Calculated properties

crystal; symmetry; case; observed; theory; result
cesium cyanide (CsCN); Pmmn, no. 59; -; -; DD-r2SCANH; calculated lowest direct band-gap energy E_dir 9.813 eV
CoPt7; Fm-3m, no. 225; -; -; LDA; K_0 297 GPa
FePtCu2; I-4m2, no. 119; -; -; LDA; net spin moment 0.8 Bohr magnetons per atom
La3AuO6; P2/m; -; -; r2SCAN; average volume per atom 16 Å³/atom
Ba2PtCu; R3m, no. 160; -; -; r2SCAN; formation energy -0.5 eV/atom
sulfur (S); I4/mmm, no. 139; at 1 GPa; S (Fddd) at ambient pressure: volume = 26.15 Å³/atom (293 K, diffraction); r2SCAN+rVV10; average volume per atom 21 Å³/atom
YNiCu; Pmma, no. 51; -1% biaxial strain in the (100) plane; -; r2SCAN; "distance from Y to its farthest first-shell neighbor 3.090 Å; lattice strain Δd/d_0 of the (100) planes 1.220 %"
Pb2HgSSe2; Cmc21; -; -; HSE06; calculated lowest direct band-gap energy E_dir 1.579 eV